Computed values

Within DFT (r2SCAN), cubic LuH2 (-0.5% isotropic strain within the (111) plane) is found to have a calculated band gap of 0.00 eV. Measurements on unstrained LuH2 (cubic fluorite, Fm-3m) find a band gap of 0 eV (metallic, no gap). InGaAl2P4 (R3m) was studied in DFT-PBEsol, where its volume equals 21.5 Å³ per atom. Within DFT-PBEsol, AlCuO2 (No. 122) (+1.6% isotropic strain within the (001) plane) is found to have a strain normal to the (001) plane of -2.088 %. Ir2TlPb2 (P-3m1) (+2.4% uniaxial strain along [0001]) was studied in DFT-PBEsol, where its mean transverse strain equals -1.058 %. Within DFT-PBE, SbP4TaO10 (No. 7) (-1.5% biaxial strain in (010), no Poisson relaxation) is found to have a mean distance to the nearest neighbour of 1.676 Å, a shortest distance from O to its first shell of neighbours of 1.589 Å and a longest distance from O to its first shell of neighbours of 2.044 Å. Within DFT (r2SCAN), Ga3Sc2Y3N8 (No. 8) (cell parameters taken from Y3Sc2In3N8) is found to have an electron effective mass of 0.38 electron masses. SnGa (No. 119) was studied in DFT (r2SCAN), where its lowest optical phonon at the zone centre (negative if imaginary) equals 33.80 cm⁻¹. ordered Ni2Ge0.5Si0.5 (No. 26) (-2.4% biaxial strain in (100), no Poisson relaxation) was studied in DFT-PBEsol, where its mean distance to the nearest neighbour equals 2.290 Å, its shortest distance from Si to its first shell of neighbours equals 2.242 Å and its longest distance from Si to its first shell of neighbours equals 2.618 Å. Within DFT (LDA), VHfSi2 (No. 31) is found to have a volume of 14.5 Å³ per atom. Within DFT-PBE, LuLaO3 (No. 62) (cell parameters taken from LaInO3) is found to have a mean distance to the nearest neighbour of 2.228 Å and a mean distance from the Lu site to its 6 nearest neighbours of 2.204 Å. NiCoFe2 (No. 123) (pressurized to 7.5 GPa) was studied in SCAN, where its density of states within about 0.4 eV of the Fermi level equals 0.799 states/eV per atom, its spin polarisation near the Fermi level equals -67.19 % and its largest spin moment on one atom equals 2.925 μB. Within DFT-PBE, ordered Hf0.25Zr0.25Ti0.5IrSi (No. 6) is found to have a shortest distance from Ir to its first shell of neighbours of 2.412 Å and a longest distance from Ir to its first shell of neighbours of 2.522 Å. Sc2ZnAl (P4/mmm) was studied in SevenNet-l3i5 (machine-learned potential), where its lowest optical phonon at the zone centre (negative if imaginary) equals 144.1 cm⁻¹. Within CHGNet 0.3.0+D3(BJ) (machine-learned potential), NbTaO5 (No. 6) (+1.5% strain along [001], no Poisson relaxation) (remark: doubtful) is found to have an energy relative to the unstrained cell of 2.728 meV/atom and a uniaxial stress, positive in tension of 4.151 GPa. Within DFT (r2SCAN), Pd3Gd (No. 221) (+1.6% isotropic strain within the (110) plane) (remark: doubtful) is found to have a density of states within about 0.2 eV of the Fermi level of 0.334 states/eV per atom and a spin polarisation near the Fermi level of -1.77 %. InNb3N4 (No. 221) was studied in MACE-MPA-0 (machine-learned potential), where its formation energy equals -0.46 eV per atom. ordered MoTe0.5S1.5 (No. 8) (+3% strain along [001], no Poisson relaxation) was studied in DFT (LDA), where its electron effective mass equals 0.62 electron masses. Within PBE+D3(BJ), In4TeSe2S (P3m1) (remark: without LO-TO splitting) is found to have a highest zone-center phonon of 248 cm⁻¹. Al2Mg3N4 (No. 15) (under uniaxial strain of +3% in the [001] direction) was studied in DFT-PBE, where its energy relative to the unstrained cell equals 3.889 meV/atom and its uniaxial stress, positive in tension equals 4.093 GPa. PX-phase TiPbO3 was studied in DFT-PBEsol, where its electron effective mass equals 1.03 electron masses. Within SCAN, RuCo2NiSi8 (P2/m) (+1% biaxial strain in the (001) plane) is found to have a calculated band gap of 0.00 eV. rock-salt NaBr (Fm-3m) was studied in WC, where its formation energy equals -1.67 eV per atom. Experiment gives it a formation enthalpy of -361 kJ/mol (cubic, 298 K). ordered Hf0.25Ti0.5Zr0.25O2 (No. 25) was studied in DFT-PBEsol, where its lattice constant a equals 3.875 Å, its lattice constant b equals 3.889 Å, its lattice constant c equals 10.08 Å, its density equals 5.391 g/cm³, its mean distance to the nearest neighbour equals 1.980 Å and its shortest distance from Hf to its first shell of neighbours equals 2.010 Å. WN (P63mc) (-3.6% biaxial strain in the (0001) plane, other dimensions held) was studied in DFT (LDA), where its calculated band gap equals 0.00 eV. Within SevenNet-0 (machine-learned potential), TlLuTe2 (No. 140) is found to have a formation energy of -0.85 eV per atom. MoVGe4 (No. 11) (under uniaxial strain of -2% in the [100] direction) was studied in DFT-PBE, where its density of states within about 0.4 eV of the Fermi level equals 0.460 states/eV per atom, its energy relative to the unstrained cell equals 4.019 meV/atom and its uniaxial stress, positive in tension equals -4.185 GPa. rock-salt VO (No. 225) (cell parameters taken from VN) was studied in hybrid DFT (HSE06), where its calculated band gap equals 0.00 eV. Within DFT-PBE, zinc-blende InP (No. 216) is found to have a formation energy of -0.24 eV per atom. Measurements on InP (F-43m) find a formation enthalpy of -88.7 kJ/mol, or -0.46 eV/atom (298 K). Heusler AlFe2V (under uniaxial strain of -3% in the [001] direction) was studied in DFT (LDA), where its volume equals 10.8 Å³ per atom. Within DFT-PBEsol, ordered Sn0.25Si0.75 (No. 160) (under uniaxial strain of -3% in the [0001] direction) is found to have a mean transverse strain of 0.642 %. Within DFT-PBE, hexagonal NbB2 (pressurized to 10 GPa) is found to have a density of states within about 0.2 eV of the Fermi level of 0.329 states/eV per atom, a mean Fermi velocity of 8.426 10⁵ m/s, a Drude plasma energy (mean over directions) of 8.626 eV, a Drude plasma energy (in the basal plane) of 8.512 eV, a Drude plasma energy (along c) of 8.849 eV and a resistivity times mean free path, ρλ (mean over directions) of 5.925 10⁻¹⁶ Ω m². Within PET-OMat-S (machine-learned potential), Y2MnFePb2 (P-4m2) is found to have a lowest optical phonon at the zone centre (negative if imaginary) of 26.76 cm⁻¹.